Calculations on Mo2Co (I4/mcm, no. 140) (uniaxial strain ε = -0.75% along [110]) with SevenNet-0 (machine-learned potential) yield an average volume per atom of 14.2 Å3/atom.
With HSE06+D3, we obtain for C22Cl14 (C2/m) (remark: doubtful: it relaxed to a cell whose proportions differ from the given one's by over 8%) an average volume per atom of 18.9 Å3/atom.
Calculations on Ag (biaxial ε∥ = +0.75%, (110) plane) with SevenNet-0 (machine-learned potential) yield an average volume per atom of 18.2 Å3/atom. In the lab, unstrained Ag (Fm-3m) shows a volume of 17.06 Å³/atom (diffraction).
Calculations on NiRhF6 (R-3, no. 148) with PET-OMat-S (machine-learned potential) yield an average volume per atom of 12.6 Å3/atom.
With DFT-HSE06, we obtain for Sr2Pt3ZnGe4 (P-4m2, no. 115) an average volume per atom of 19.8 Å3/atom.
With DFT-PBEsol, we obtain for HfZrSnSe6 (P3m1, no. 156) (at a pressure of 1.5 GPa) an average volume per atom of 23.7 Å3/atom.
With rVV10, we obtain for C20H17N3O3 (P1, no. 1) (at a pressure of 0.5 GPa) an average volume per atom of 9.2 Å3/atom. As measured, C20H17N3O3 (P1) at ambient pressure has a volume of 10.45 Å³/atom (293 K, diffraction).
Calculations on α-KrF2 with vdW-DF2 yield an average volume per atom of 19.3 Å3/atom.